Task: estimate the revTPSS result for face-centered cubic aluminum (P = 4 GPa).
Answer: average DOS within approximately ±0.2 eV of the Fermi level 0.375 states/eV per atom and mean Fermi speed 14.67 10⁵ m/s

Task: estimate the PET-OMAD-S (machine-learned potential) result for lutetium tantalum niobium oxide (Lu₂TaNbO₈) [Immm, no. 71] (+1.2% uniaxial strain parallel to [001]).
Answer: V/N 13.0 Å3/atom

Task: estimate the GFN1-xTB (tight binding) result for In4P2AsSb [P-42m].
Answer: V/N 28.7 Å3/atom

Q: What does WC give for potassium hexabromoselenate (K₂SeBr₆) [Fm3̄m, no. 225]?
A: The theoretical minimum direct band gap is 1.772 eV.

Q: What does GFN1-xTB (tight binding) give for MoW₃S₆Se₂ [P3m1, no. 156] (+3% uniaxial strain parallel to [112̄0])?
A: The harmonic average of the effective mass of holes over crystal directions is 0.678 m_e, the energy relative to the unstrained structure is 8.026 meV per atom and the stress along the uniaxial loading direction (positive for tension) is 4.718 GPa.

Task: estimate the GW (G₀W₀@PBE) result for calcium titanate (CaTiO₃) [P4mm, no. 99].
Answer: theoretical band gap Eg 4.26 eV
As measured, CaTiO3 (Pnma) has a band gap of 3.6 eV (approximate).

Task: estimate the PBEsol result for magnesium cadmium zinc selenide (MgCd₂ZnSe₄) [R3m, no. 160].
Answer: electron effective mass 0.09 m_e

Q: What does r2SCAN give for rock-salt indium nitride?
A: The Voigt–Reuss–Hill shear modulus is 109.3 GPa, the VRH Young's modulus is 274.2 GPa, the C11 is 293.1 GPa, the C12 is 132.1 GPa and the C44 is 134.2 GPa.

Q: What does PBE give for VW3Ge4Si4 [Imm2] (at 5 GPa)?
A: The average DOS within approximately ±0.4 eV of the Fermi level is 0.279 states/eV per atom.

Task: estimate the r2SCAN result for hafnium titanate (HfTiO₄) [Pmmm, no. 47] (-0.75% uniaxial strain parallel to [010]).
Answer: V/N 11.4 Å3/atom

Q: What does PET-OMat-S (machine-learned potential) give for Ga₃As₂Sb [Imm2, no. 44]?
A: The K0 is 53 GPa.

Task: estimate the rigid-ion Morse (force field) result for GeSiO₄ [Cmmm, no. 65] (+1.6% isotropic strain within the (001) plane).
Answer: energy relative to the unstrained structure 6.211 meV per atom and mean in-plane stress σ∥ (positive = tensile) 6.728 GPa

Q: What does PET-MAD-S 1.6 (machine-learned potential) give for CdSiBi₂ [P3m1, no. 156]?
A: The V/N is 34.6 Å3/atom.

Q: What does r2SCAN give for titanium tantalum carbide (TiTaC₂) [P4/mmm, no. 123]?
A: The ΔHf is -0.95 eV/atom.

Q: What does PBE give for niobium tungsten chromium nitride (NbWCr₂N₂) [P4/nmm, no. 129] (ε_biax = +1.5% in the (100) plane, all other strains zero)?
A: The mean nearest-neighbor separation is 2.082 Å, the shortest N–X distance (X in the first shell) is 1.993 Å and the maximum distance from N to its first-shell neighbors is 2.350 Å.

Q: What does PET-OMat-S (machine-learned potential) give for CuRhAl₂ intermetallic [P4/mmm, no. 123]?
A: The Voigt–Reuss–Hill shear modulus is 49.86 GPa, the VRH Young's modulus is 134.7 GPa, the C11 is 247.1 GPa, the C12 is 66.73 GPa, the C13 is 138.1 GPa and the C33 is 171.2 GPa.

Task: estimate the LDA result for tungsten titanium oxide (WTi₃O₈) [C2/m, no. 12] (+2.25% isotropic strain within the (010) plane).
Answer: net magnetization 0.00 μB per atom

Q: What does HSE06@PBE give for AlBN₂ [P3m1, no. 156]?
A: The theoretical minimum direct band gap is 6.532 eV.

Q: What does PBE+D3 give for rock-salt CaO [Fm-3m] (at 3 GPa) (remark: doubtful; without LO-TO splitting)?
A: The highest phonon wavenumber at q = 0 (without LO–TO splitting) is 279 1/cm.
In the lab, CaO (Fm-3m) at ambient pressure shows a highest zone-centre phonon of 311 cm⁻¹.

Q: What does r2SCAN give for MoV₂TaCN₃ [P3m1, no. 156] (+2.4% isotropic strain within the (0001) plane)?
A: The DOS at EF is 0.274 states/eV per atom, the energy relative to the unstrained structure is 22.29 meV per atom and the mean in-plane stress σ∥ (positive = tensile) is 14.82 GPa.

Task: estimate the PBEsol result for SnGeTe₂ [R3̄m, no. 166].
Answer: lowest optical phonon frequency at Γ (imaginary shown as negative) -45.49 1/cm

Task: estimate the HSE06 result for Al₃As₂Sb [Cm, no. 8].
Answer: theoretical band gap Eg 1.51 eV

Q: What does HSE06@PBE give for tungsten molybdenum selenide (WMoSe₄) [P6̄m2, no. 187]?
A: The theoretical minimum direct band gap is 1.822 eV.
In the lab, WMoSe4 (alloy, P63/mmc) shows a smallest direct gap of 1.56 eV (optical absorption at room temperature).

Q: What does PBEsol give for ThIrZn intermetallic [P6̄2m, no. 189]?
A: The lowest optical phonon frequency at Γ (imaginary shown as negative) is 75.09 1/cm.